Simulation summary

Task: estimate the HSEsol result for the ordered In0.25Ga0.75P0.25As0.75 (010) surface (P1) (6.0 Å film).
Answer: calculated smallest direct gap 1.184 eV

Task: estimate the LDA result for a 2D slab of Br2Pb2S (Cmcm) (1 layer).
Answer: calculated smallest direct gap 1.994 eV

Q: What does HSEsol give for Ba2Br2CN2 (C2/m)?
A: The calculated smallest direct gap is 5.045 eV.

Task: estimate the HSE result for PbSr3Te4 (P4/mmm).
Answer: calculated smallest direct gap 1.847 eV

Q: What does HSE give for the (100) surface of RbMgBi (P4/nmm) (12.4 Å film)?
A: The calculated smallest direct gap is 0.824 eV.

Q: What does HSE give for the (010) surface of SrAu2SnS4 (I222) (7.6 Å film)?
A: The calculated smallest direct gap is 2.471 eV.

Task: estimate the LDA result for the ordered Mg0.25Cd0.25Zn0.5O (100) surface (I-4m2) (11.1 Å film).
Answer: calculated smallest direct gap 0.860 eV

Q: What does HISS give for the ordered Mg0.4Cd0.6S0.4Se0.6 (010) surface (Cm) (6.3 Å film)?
A: The calculated smallest direct gap is 3.404 eV.

Task: estimate the HSE result for the H6RuSr2 (111) surface (Fm-3m) (13.0 Å film).
Answer: calculated smallest direct gap 3.391 eV

Task: estimate the HSE06+D3 result for a 2D slab of alpha-anhydrous magnesium chloride (R-3m) (2 layers).
Answer: calculated smallest direct gap 7.380 eV and hole mass (harmonic mean over directions) 6.646 m_e
Experimentally, bulk MgCl2 (R-3m) has a band gap of 9.2 eV.

Q: What does HISS give for the strontium zincate (10-10) surface (P3121) (16.3 Å film)?
A: The calculated smallest direct gap is 4.221 eV.
In experiments on SrZnO2 (Pnma), the band gap is 3.95 eV (nanostructure, optical absorption edge).

Task: estimate the HSE06+D3(BJ) result for In2Sb4Se4Te5 (Cm).
Answer: calculated smallest direct gap 0.646 eV

Task: estimate the HSE result for Sn2SrTe3 (Immm).
Answer: calculated smallest direct gap 1.098 eV

Q: What does HSE give for LaInOSe2 (Aem2)?
A: The calculated smallest direct gap is 1.977 eV.

Task: estimate the HISS+SOC result for the (010) surface of InGa3AlSb5 (Cm) (4.4 Å film).
Answer: calculated smallest direct gap 1.933 eV

Q: What does HSE give for the Br6InSnY (11-20) surface (P312) (3.7 Å film)?
A: The calculated smallest direct gap is 3.260 eV.

Q: What does HSE give for the AsIn4NP2 (010) surface (Cm) (6.0 Å film)?
A: The calculated smallest direct gap is 1.445 eV.

Q: What does optB88-vdW give for Al4CO4 (Cmc21)?
A: The calculated smallest direct gap is 4.058 eV.

Q: What does r²SCAN give for the ordered In0.5Ga0.5P0.5As0.5 (010) surface (Pmm2) (10.2 Å film)?
A: The calculated smallest direct gap is 1.142 eV.

Task: estimate the HSE result for the ordered Ga0.5Al0.5As0.5Sb0.5 (010) surface (Pmm2) (6.3 Å film).
Answer: calculated smallest direct gap 1.089 eV

Q: What does r²SCAN give for the ordered Cd0.6Zn0.4Se0.2Te0.8 (100) surface (I-4m2) (6.6 Å film)?
A: The calculated smallest direct gap is 1.542 eV.

Q: What does HSE give for a (001) thin film of CaMgS2 (about 8 Å thick (on the ordered crystal's own axes), with Cd for the outermost Mg)?
A: The calculated smallest direct gap is 3.372 eV.

Task: estimate the HLE17 result for the PSb2Y3 (100) surface (I4/mmm) (4.2 Å film).
Answer: calculated smallest direct gap 1.213 eV

Task: estimate the GGA-PBEsol result for the LiPSr (11-20) surface (P63/mmc) (10.9 Å film).
Answer: calculated smallest direct gap 0.914 eV

Task: estimate the HSE result for Mg2S2SeZn (Cmc21).
Answer: calculated smallest direct gap 3.780 eV

Q: What does HSE give for lithium aluminum diselenide (Pna21)?
A: The calculated smallest direct gap is 4.171 eV.
In experiments on it, the band gap is 3.6 eV (powder, optical band gap).

Task: estimate the r²SCAN result for the C2SiTi (11-20) surface (P3m1) (9.7 Å film).
Answer: calculated smallest direct gap 1.161 eV

Task: estimate the HSE result for Ag2Br2Cl3Cs3 (I4/mmm).
Answer: calculated smallest direct gap 3.891 eV

Q: What does HSE give for the SeTe (010) surface (P212121) (6.6 Å film)?
A: The calculated smallest direct gap is 1.009 eV.
Measurements on bulk Se0.5Te0.5 (alloy, P3121) find an optical gap of 0.75 eV (approximate, nominal composition, optical absorption).

Task: estimate the PBEsol+D3(BJ) result for Ga4O8Si (C2/m).
Answer: calculated smallest direct gap 2.719 eV

Task: estimate the HSEsol result for the (100) surface of Sr2ScO3Cl (P4/nmm) (10.2 Å film).
Answer: calculated smallest direct gap 4.316 eV

Q: What does r²SCAN give for the MgNaO2Rb (001) surface (C2/c) (4.6 Å film)?
A: The calculated smallest direct gap is 1.950 eV.